Calculated properties

Q: What does MACE-MPA-0+D3(BJ) (machine-learned potential) give for CdHg2S3 (P3m1)?
A: The volume is 26 Å³ per atom.

Task: estimate the DFT-PBEsol result for Ru11Ni (P-6m2).
Answer: volume 13 Å³ per atom

Task: estimate the rigid-ion Morse (force field) result for SnSiO4 (P2, no. 3).
Answer: volume 16 Å³ per atom

Experimentally, CuRh2Sn (Fm-3m) has a volume of 14.51 Å³/atom (diffraction).
Q: What does PW91 give for Heusler CuRh2Sn (Fm-3m)?
A: The volume is 15 Å³ per atom.

Q: What does PBE+D3(BJ) give for Mo2S3Se (Pmm2, no. 25) (biaxial ε∥ = +1.2%, (010) plane)?
A: The volume is 18 Å³ per atom.

In the lab, Bi (R-3m) shows a volume of 34.99 Å³/atom (4 K, diffraction).
Task: estimate the DFT-PBE result for simple cubic Bi (Pm-3m, no. 221).
Answer: volume 35 Å³ per atom

Task: estimate the PET-MAD-S 1.6 (machine-learned potential) result for InGa2Sb3 (P3m1, no. 156) (1.5 GPa).
Answer: volume 30 Å³ per atom

Q: What does PET-MAD-S 1.6+D3(BJ) (machine-learned potential) give for BiSbSeTe2 (Cm)?
A: The volume is 32 Å³ per atom.